Simulation summary

* LuYO3 (#62): r2SCAN computed band gap 4.97 eV
* VPtGe (P21/m): r2SCAN volume 14.5 Å³/atom
* ordered In0.8Al0.2N (#160), uniaxially strained by -4.5% along [1-100]: HISS volume 13.9 Å³/atom
* C2HgN2S2 (#14): HSE06+D3(BJ) computed band gap 3.62 eV
* anatase (TiO2), uniaxially strained by +1.5% along [100]: PBEsol static dielectric constant 59.4 [observed: unstrained TiO2 (anatase, I41/amd): static permittivity 30]
* TiP-type ZrAs (P63/mmc), started as P63/mmc: HSE06 computed band gap 0.00 eV [observed: band gap 0 eV (metallic, no gap)]
* GaLaAgCa (#216): r2SCAN density 5.670 g/cm³, mean distance to the nearest neighbour 3.237 Å, lattice constant a 7.475 Å, mean distance from the Ag site to its 8 nearest neighbours 3.237 Å
* TiAg (Pmma), -1.2% biaxial strain in the (010) plane: EAM (force field) volume 17.5 Å³/atom [observed: unstrained TiAg (P4/mmm): volume 17.17 Å³/atom (diffraction)]